First-principles data

| Formula | Symmetry | System | Method | Remark | Result | experiment |
|---|---|---|---|---|---|---|
| vanadium carbide | P6_3/mmc, #194 | started as wurtzite | WC | - | density of states at the Fermi level 0.681 states/eV per atom; mean Fermi velocity 3.678 10⁵ m/s | - |
| WMoCuAl5 | P4/mmm, #123 | -3% biaxial strain in the (110) plane | SevenNet-l3i5 (machine-learned potential) | - | energy relative to the unstrained cell 24.67 meV/atom; mean in-plane stress, positive in tension -9.248 GPa | - |
| Ba2La2MnO6 | I4/mmm | -1.5% uniaxial strain along [110], other dimensions held | GGA-PBEsol | - | largest spin moment on one atom 3.420 μB; energy relative to the unstrained cell 2.458 meV/atom; uniaxial stress, positive in tension -2.908 GPa | - |
| cesium oxide | R-3m, #166 | +3% uniaxial strain along [1-100] | GGA-PBE | - | lattice constant c 22.29 Å; density 3.920 g/cm³; mean distance to the nearest neighbour 2.879 Å; shortest distance from O to its first shell of neighbours 2.879 Å; longest distance from O to its first shell of neighbours 2.963 Å; mean transverse strain -0.770 % | unstrained Cs2O (anti-CdCl2 type, R-3m): a = 4.25, c = 18.967 Å; unstrained Cs2O (hexagonal, R-3m): density 4.65 g/cm³ (298 K) |
| scandium chloride | - | nanosheet | GGA-PBE | - | electron affinity 4.29 eV | - |
| ordered Mg0.5Zn0.5Te | R3m, #160 | - | LDA | - | density 4.820 g/cm³; mean distance to the nearest neighbour 2.644 Å; lattice constant a 4.361 Å; lattice constant c 21.64 Å; mean distance from the Mg site to its 4 nearest neighbours 2.731 Å | - |
| Fe2PtPd | Pmm2, #25 | - | GGA-PBEsol | - | net magnetic moment 1.59 μB per atom | - |
| YSc4N5 | C2/m | -2% biaxial strain in the (001) plane | mBJ | - | theoretical smallest direct gap 1.609 eV | - |
| AlVGe2 | R3m | at 10 GPa | GGA-PBEsol | - | volume 16.3 Å³ per atom | - |
| SnHfS4 | P3m1, #156 | on the lattice of SnPtS4 | rVV10 | - | mean electron effective mass 0.55 electron masses | - |
| SrNi3Cr4O12 | Im-3, #204 | - | PBE+U | - | formation energy -1.88 eV per atom | - |
| lithium bromide | - | nanosheet | HSE06@PBE | - | electron affinity 1.69 eV | - |
| 4H-silicon carbide | P6_3mc, #186 | started as P63mc (form 2) | r²SCAN | doubtful: it includes the strain energy of another functional's geometry | energy relative to the R3m structure 0.21 meV/atom | - |
| MnBiS2Cl | C2/m, #12 | - | BLYP+U | - | hole mass (harmonic mean over directions) 0.719 m_e; largest spin moment on one atom 4.594 μB | - |
| anatase hafnium oxide | - | - | GGA-PBE | - | volume 14.4 Å³ per atom | HfO2 (P21/c): volume 11.53 Å³/atom (diffraction) |
| SnSi2O6 | C222, #21 | +3% biaxial strain in the (100) plane | r²SCAN | doubtful | hole mass (harmonic mean over directions) 2.229 m_e | - |
| β-quartz silica | - | +2% biaxial strain in the (0001) plane | GGA-PBE | - | theoretical band gap 5.45 eV | unstrained SiO2 (α-quartz, P3121): band gap 8.9 eV |
| K2AgInBr6 | Fm-3m, #225 | - | GGA-PBE | doubtful: so small a gap may close between the k-points | theoretical band gap 0.04 eV | - |
| Li2V4O11 | C2/m, #12 | - | WC | - | theoretical smallest direct gap 1.470 eV | - |
| ordered YTa0.5Nb0.5O4 | C2, #5 | +2.4% biaxial strain in the (010) plane, other dimensions held | GGA-PBEsol | doubtful | mean electron effective mass 3.48 electron masses | - |
| NbMoN2 | P6_3/mmc, #194 | +1.6% uniaxial strain along [0001] | GGA-PBE | - | density of states within about 0.2 eV of the Fermi level 0.349 states/eV per atom; energy relative to the unstrained cell 4.976 meV/atom; uniaxial stress, positive in tension 9.700 GPa | - |
| Ba3C | P6_3/mcm, #193 | -0.5% biaxial strain in the (0001) plane | GGA-PBE | - | density of states within about 0.2 eV of the Fermi level 0.933 states/eV per atom | - |
| PdNi3Si4 | Pm, #6 | - | r²SCAN | - | volume 12.7 Å³ per atom | - |
| germanium selenide | - | nanosheet, +2.25% biaxial strain in its plane | GGA-PBE | - | energy relative to the unstrained cell 4.639 meV/atom; mean in-plane stress, positive in tension 0.596 N/m | - |
| Sn2Ge5Si5 | Pm, #6 | - | r2SCAN+rVV10 | - | theoretical band gap 0.20 eV | - |
| VNiSi | F-43m, #216 | - | GGA-PBE | - | formation energy -0.33 eV per atom | - |
| CoNi2Cu | R3m, #160 | - | EAM (force field) | - | volume 11.2 Å³ per atom | - |
| Sr3Zr2NbO9 | P-3m1, #164 | +0.75% uniaxial strain along [11-20] | GGA-PBEsol | - | density of states within about 0.4 eV of the Fermi level 0.194 states/eV per atom | - |
| ordered ScIn0.5Ga0.5O3 | P-3m1, #164 | - | AM05 | - | formation energy -2.53 eV per atom | - |
| Sc3Co2Ge2Si | Cmcm, #63 | - | GGA-PBE | - | net magnetic moment 0.00 μB per atom | - |
| nickel mononitride | F-43m, #216 | - | GGA-PBEsol | doubtful | density 6.226 g/cm³ | - |
| ScLaSi2O7 | C2, #5 | - | GGA-PBE | doubtful: it includes the strain energy of another functional's geometry | formation energy -3.11 eV per atom | - |